Computed values

NiAs-type platinum monobismuthide
functional: GGA-PBE
cell volume per atom: 24 Å3/atom
lab value: volume = 22.13 Å³/atom (diffraction)

cesium tin chloride (CsSn2Cl5) (I4/mcm), +2% biaxial strain parallel to (001)
functional: GGA-PBE
cell volume per atom: 34 Å3/atom
lab value: unstrained CsSn2Cl5 (I4/mcm): volume = 30.91 Å³/atom (diffraction)

Co2Al5 intermetallic (C2/m), +0.8% biaxial strain parallel to (100)
functional: PET-OMAD-S (machine-learned potential)
cell volume per atom: 14 Å3/atom
lab value: unstrained Co2Al5 (P63/mmc): volume = 13.67 Å³/atom (diffraction)

titanium tantalum silicide (TiTaSi4) (Pm)
functional: PET-OMat-S (machine-learned potential)
cell volume per atom: 15 Å3/atom

ordered Mg0.2Zn0.8O (Cm), +0.5% biaxial strain parallel to (100)
functional: r2SCAN meta-GGA
cell volume per atom: 12 Å3/atom

VNiSn intermetallic (Cmcm)
functional: GGA-PBE
cell volume per atom: 15 Å3/atom

Sn3ZrS4Se4 (P3m1), +2.4% biaxial strain parallel to (0001)
functional: PET-MAD-S 1.6+D3(BJ) (machine-learned potential)
cell volume per atom: 25 Å3/atom

SiO2 (Pna21), +0.8% uniaxial strain along [001]
functional: BKS (force field)
remark: doubtful: it relaxed to a cell whose proportions differ from the given one's by over 8%
cell volume per atom: 15 Å3/atom
lab value: unstrained SiO2 (P3221): volume = 12.56 Å³/atom (298 K, diffraction)

ZrRuBi (P-62m), at 6 GPa
functional: GGA-PBEsol
cell volume per atom: 19 Å3/atom

rubidium potassium manganese fluoride (RbKMn2F10) (Pmc21)
functional: PBE+U
cell volume per atom: 16 Å3/atom

indium aluminum phosphide (InAl2P3) (P3m1)
functional: GGA-PBEsol
cell volume per atom: 22 Å3/atom

nickel(II) chromate (NiCrO4) (Pnma)
functional: GGA-PBEsol
cell volume per atom: 11 Å3/atom
lab value: NiCrO4 (Cmcm): volume = 11.57 Å³/atom (diffraction)

Al2NP (P3m1), -1% biaxial strain parallel to (0001)
functional: r2SCAN meta-GGA
cell volume per atom: 15 Å3/atom

tantalum tungsten sulfide (TaWS4) (P-6m2), -1% biaxial strain parallel to (0001)
functional: rev-vdW-DF2
cell volume per atom: 18 Å3/atom

zincblende zinc telluride, -1.5% uniaxial strain parallel to [110]
functional: PBE+D3(BJ)
cell volume per atom: 28 Å3/atom
lab value: unstrained ZnTe (F-43m): volume = 28.22 Å³/atom (diffraction)

Ag2I3 (R-3c), at 2 GPa
functional: PET-MAD-S 1.6 (machine-learned potential)
cell volume per atom: 30 Å3/atom

hexagonal close-packed metallic lead
functional: GGA-PBE
cell volume per atom: 32 Å3/atom
lab value: volume = 29.31 Å³/atom (diffraction)

EuPb3 intermetallic (P4/mmm)
functional: r2SCAN meta-GGA
cell volume per atom: 30 Å3/atom
lab value: EuPb3 (Pm-3m): volume = 29.74 Å³/atom (diffraction)

wolfram (W) (I4/mmm)
functional: GGA-PBE
cell volume per atom: 17 Å3/atom
lab value: W (Im-3m): volume = 15.85 Å³/atom (diffraction)

CaLa2S4 (I-42d), +2% biaxial strain in the (001) plane
functional: r2SCAN meta-GGA
cell volume per atom: 24 Å3/atom

ordered SnS1.5Se0.5 (P3m1), at 1 GPa
functional: PBE+D3(BJ)
cell volume per atom: 23 Å3/atom

MoWTe4 (C2/m), +1.2% uniaxial strain along [010]
functional: rev-vdW-DF2
cell volume per atom: 26 Å3/atom

bismuth titanium molybdenum oxide (Bi2TiMoO8) (C2)
functional: GGA-PBE
cell volume per atom: 14 Å3/atom

CaF2 (P42/mnm)
functional: GGA-PBEsol
cell volume per atom: 16 Å3/atom
lab value: CaF2 (Fm-3m): volume = 13.50 Å³/atom (100 K, diffraction)

calcium lead zirconium oxide (CaPb2Zr3O9) (Amm2), -1% uniaxial strain parallel to [010]
functional: GGA-PBEsol
cell volume per atom: 14 Å3/atom

TiFe (Pm-3m)
functional: SevenNet-l3i5 (machine-learned potential)
cell volume per atom: 13 Å3/atom
lab value: volume = 13.18 Å³/atom (diffraction)

SnMoTe4 (P2/m)
functional: rev-vdW-DF2
cell volume per atom: 29 Å3/atom

Ga2CS (P3m1)
functional: rSCAN
remark: doubtful: the cell isn't fully relaxed
cell volume per atom: 16 Å3/atom

Si (I-43m), at 1.5 GPa
functional: spline MEAM (force field)
cell volume per atom: 22 Å3/atom
lab value: Si (Fd-3m) at ambient pressure: volume = 20.02 Å³/atom (298 K, diffraction)

MoAl2 intermetallic (Fm-3m)
functional: SevenNet-l3i5 (machine-learned potential)
cell volume per atom: 19 Å3/atom

lithium cadmium zinc fluoride (Li2CdZnF6) (R3), -1.5% biaxial strain parallel to (11-20)
functional: GGA-PBEsol
cell volume per atom: 11 Å3/atom

magnesium orthostannate (Mg2SnO4) (Pbam)
functional: RPBE
cell volume per atom: 12 Å3/atom